According to r²SCAN+SOC, PbSnZnSe3 [I4mm] has a V/N of 26.2 Å³ per atom.
According to MACE-MPA-0 (machine-learned potential), Zn7S5SeTe [R3m, #160] has a lowest optical phonon frequency at Γ (imaginary shown as negative) of -63.84 cm-1.
According to GGA-PBEsol, MgCdZnHgS4 [Pmm2] (on the lattice of MgCdZnHgSe4) has an average nearest-neighbor distance of 2.553 angstrom and a S-site bond length averaged over the 4 nearest neighbours of 2.577 angstrom.
According to OFR2, intermetallic V2Os [P-3m1, #164] has an electronic DOS in a window of about ±0.2 eV centered on the Fermi energy of 0.614 states/eV per atom and an avg. Fermi velocity vF of 4.821 10⁵ m/s.
At the BEEF-vdW level, silver aluminum zirconium telluride (AgAlZrTe4) [I-4, #82] (remark: doubtful) shows a mh* (harmonic average over directions) of 1.042 m_0.
At the WC level, lanthanum manganese platinum arsenide (La2MnPt3As4) [P-4m2, #115] (ferromagnetic order) shows a net spin moment of 0.40 μ_B/atom.
At the GGA-PBE level, intermetallic Ti2Cr2FeBi2 [I4/m, #87] shows a largest local magnetic moment (spin contribution) of 2.080 μB.
According to PET-OMat-S (machine-learned potential), Mo6AgSe8 Chevrel phase has a formation enthalpy of -0.48 eV atom⁻¹.
When Sb4Te3 (R-3m) is measured, a = 4.275, c = 83.564 Å (293 K, diffraction). According to r²SCAN+D3(BJ), Sb4Te3 [R-3m, #166] has a cell parameter a of 4.300 angstrom, a lattice parameter c of 84.05 angstrom, a ρ_calc of 6.439 g/cm3, an average nearest-neighbor distance of 3.000 angstrom, a minimum distance from Te to its nearest neighbors of 2.998 angstrom and a distance from tellurium to the furthest atom in its first coordination sphere of 3.170 angstrom.
At the r2SCAN meta-GGA level, Ge5S2Se2Te [R3m] shows a formation enthalpy of -0.13 eV atom⁻¹.
According to GGA-PBEsol, gadolinium scandium zinc nitride (GdSc2ZnN) [P4/mmm, #123] has an elastic constant C12 of 80.80 GPa, an elastic constant C13 of 37.80 GPa, an elastic constant C33 of 214.6 GPa, an elastic constant C44 of 61.10 GPa, an isotropic Poisson ratio (VRH) of 0.232 and a vL (polycrystal) of 5.595 km/s.
According to HSE06+D3(BJ), WSnS4 [Cm] has an electronic DOS in a window of about ±0.2 eV centered on the Fermi energy of 0.169 states/eV per atom.
According to PET-OMat-S (machine-learned potential), CuAl3As2Te2 [P-4m2, #115] has an elastic constant C44 of 39.91 GPa, an isotropic Poisson ratio (VRH) of 0.276, a vL (polycrystal) of 4.731 km/s, a S-wave velocity of the polycrystalline material of 2.634 km/s and a Debye temperature derived from elastic moduli of 296.0 K.
According to TPSS, Cd7HgS6Se2 [P3m1] (remark: doubtful: it includes the strain energy of another functional's geometry) has a formation enthalpy of -0.55 eV atom⁻¹.
At the vdW-DF-C09 level, Cd7Se5Te2 [R3m, #160] (remark: doubtful: the gap is so narrow that the bands may be crossed or inverted) shows a theoretical smallest direct gap of 0.086 eV.
According to r2SCAN meta-GGA, CaCd2SSe2 [Imm2, #44] has a bulk elastic modulus of 48 GPa.
According to GGA-PBEsol, intermetallic Ni2Cu3 [Immm, #71] has a formation enthalpy of 0.01 eV atom⁻¹.
At the PET-OMat-S+D3(BJ) (machine-learned potential) level, ordered In0.75Ga0.25P [I-42m, #121] shows an elastic constant C44 of 45.61 GPa, an isotropic Poisson ratio (VRH) of 0.290, an empirically predicted hardness HV of 5.112 GPa, a vL (polycrystal) of 4.967 km/s, a S-wave velocity of the polycrystalline material of 2.703 km/s and a Debye temperature derived from elastic moduli of 310.8 K.
At the r²SCAN-L level, silver tantalum oxide (AgTaO3) [C2/m, #12] (at 3 GPa) (remark: doubtful) shows a mh* (harmonic average over directions) of 1.379 m_0.
According to MACE-MPA-0 (machine-learned potential), intermetallic TaZnIn2 [P4/mmm, #123] has a lowest optical phonon frequency at Γ (imaginary shown as negative) of 95.84 cm-1.
At the HSE06 hybrid DFT level, calcium tin oxide (Ca4Sn3O10) [I4/mmm, #139] shows a theoretical bandgap energy of 3.87 eV.
At the TPSS level, intermetallic V4WIr5 [P4/mmm, #123] shows a V/N of 13.9 Å³ per atom.
Experimentally, unstrained LaVO4 (monoclinic monazite, P21/c) has a band gap of 3.5 eV (powder). At the TPSS level, tetragonal LaVO4 (+2% strain along the [100] axis, no transverse cell relaxation) shows a theoretical bandgap energy of 3.17 eV.
At the WC level, intermetallic Nb4Mn [I4/m, #87] (at the lattice parameters of V4Mn) shows an electronic DOS in a window of about ±0.2 eV centered on the Fermi energy of 0.627 states/eV per atom.
At the EV93 level, InNbP2O8 [C2/m, #12] shows a theoretical bandgap energy of 2.19 eV.
At the HSE06 hybrid DFT level, SrPb4Te2Se3 [Cm, #8] shows a Sr-site bond length averaged over the 6 nearest neighbours of 3.197 angstrom.
At the GFN1-xTB (tight binding) level, ordered Ga0.8Al0.2P [R3m, #160] ((0001) in-plane biaxial strain of +2.4%) shows a V/N of 23.1 Å³ per atom.
At the GGA-PBEsol level, intermetallic CaLaGdCu6 [P6_3/mmc, #194] shows a bulk elastic modulus of 73 GPa.
At the HSE06 hybrid DFT level, PbTaNO2 [P4mm, #99] (remark: doubtful) shows a me* of 0.54 m_0.
According to HSE06 hybrid DFT, intermetallic Mg3WPd12 [P4/mmm, #123] (at 12 GPa) has a theoretical bandgap energy of 0.00 eV.
At the rev-vdW-DF2 level, SiCl4 [I-43m, #217] (at 1.5 GPa) shows a strong-absorption onset (α = 10 μm⁻¹) of 5.937 eV, a reflectance at 589 nm of 8.272 %, a 589 nm refractive index of 1.808, a k at 589 nm of 0.000, a 193 nm refractive index of 2.375 and a k at 193 nm of 0.266.
At the r2SCAN meta-GGA level, NbMo2Si3C6 [P3m1, #156] shows an electronic DOS in a window of about ±0.4 eV centered on the Fermi energy of 0.334 states/eV per atom.